Compound, Symmetry, Case, lab value, Theory, Remark, Result
In₄HgSeTeS, P2/m, 3/3 superlattice, -, r²SCAN, -, DOS within ~0.4 eV of EF 0.319 states/eV per atom
Ir₃SiGe, P2/c, 2/2 superlattice, -, r²SCAN, -, enthalpy of formation -0.4 eV/atom
Mn3Fe3Ge2, Pmmn, 2 + 2 superlattice, -, GGA-PBEsol, doubtful, DOS within ~0.4 eV of EF 0.889 states/eV per atom; degree of spin polarisation around EF 38.44 %; highest spin magnetic moment among all atomic sites 2.525 μ_B
AgInS₂, R3m, -, AgInS2 (R-3m): volume = 19.76 Å³/atom (diffraction), MACE-MPA-0 (machine-learned potential), -, average volume per atom 26 Å³ per atom
Ti₄Co, I4/m, -, -, SG4, -, average volume per atom 15 Å³ per atom
Rh₅Pb, Cmmm, -, -, PET-OMat-S (machine-learned potential), -, enthalpy of formation 0.1 eV/atom
HgCN2, R-3m, -, HgCN2 (P21/c): volume = 15.25 Å³/atom (diffraction), HSE, -, average volume per atom 14 Å³ per atom
LaNiGe₂, Cmcm, -, -, optB86b-vdW, -, DOS within ~0.4 eV of EF 0.455 states/eV per atom
LuOBr, -, "2D sheet, 2L, parallel, top-layer Br over bottom-layer O", -, mBEEF, -, calculated bandgap 4.6 eV
CoNi₂InSb, P6̄m2, -, -, PET-OMat-S (machine-learned potential), -, enthalpy of formation -0.1 eV/atom
HfTiGe, P4/mbm, 1/1 superlattice, -, MS2, "doubtful: the average over energy may be far from the value at the Fermi level itself, and can even change the other way", DOS within ~0.4 eV of EF 0.524 states/eV per atom
YLuTa₂S₈, P2/m, 1/1 superlattice, -, r2SCAN+D3(BJ), -, average volume per atom 23 Å³ per atom